Simulation summary

When PdAu2SrGe [#44] is calculated with BEEF-vdW, the D(E) averaged from about 0.2 eV below to about 0.2 eV above EF is 0.481 states/eV per atom. We ran TM on Al4CoAg3 [#123] and found that its magnetic moment is 0.09 Bohr magnetons per atom. We ran OFR2 on Ir7Ti [#225] (-2% isotropic strain within the (001) plane) and found that its calculated Eg is 0.00 eV. When FePtCo [#44] is calculated with PET-OMat-S (machine-learned potential), the compression modulus is 189 GPa. When CdPdTi6 [#200] is calculated with r2SCAN meta-GGA, the density is 6.279 g/cm^3, the mean nearest-neighbour distance is 2.579 Å, the unit-cell parameter a is 5.115 Å and the mean distance d_avg of the 12 nearest atoms from the Cd site is 2.875 Å. When 4H hexagonal Ag (-1% isotropic strain within the (0001) plane) is calculated with PET-OMAD-S (machine-learned potential) (remark: without LO-TO splitting), the highest Γ-point phonon frequency is 176 cm⁻¹. We ran HSE06 hybrid DFT on GaAsSSe3 [P1] (on the lattice of GaPSSe3) and found that its calculated min. direct gap is 2.223 eV. When Si2SeS2 [#9] is calculated with N12, the V/N is 28.2 Å3/atom. When RhClIBr [C2] is calculated with r2SCAN+D3(BJ)-ATM, the electron effective mass is 1.23 m_0. When InAl4P5 [R3m] is calculated with HSE06 hybrid DFT, the calculated Eg is 1.79 eV. When Hf3N4 [#12] (-0.75% isotropic strain within the (001) plane) is calculated with DFT (PBEsol) (remark: doubtful), the ε(0) is 40.9. Experiment gives Hf3N4 (amorphous) a static permittivity of 30 (film, grown by atomic layer deposition). We ran HSE06 hybrid DFT on GaCu2Mg [#12] and found that its D(E) averaged from about 0.4 eV below to about 0.4 eV above EF is 0.211 states/eV per atom. We ran vdW-DF3-opt1 on RuGe [#221] and found that its calculated Eg is 0.00 eV. Experimentally, RuGe (B20 cubic, P213) has a band gap of 0.15 eV (ceramic, electrical resistivity). We ran rVV10 on ordered Hf0.25Zr0.75Se1.5Te0.5 [#156] (-0.75% isotropic strain within the (0001) plane) and found that its minimum optical phonon frequency ω_min at the Γ point (imaginary modes negative) is 16.03 cm⁻¹. When AlMn3 [#225] is calculated with r2SCAN meta-GGA (remark: not the ground state), the average vF is 3.783 10⁵ m/s. We ran HSE06 hybrid DFT on Mg3ZnO4 [Cmmm] and found that its calculated Eg is 5.28 eV.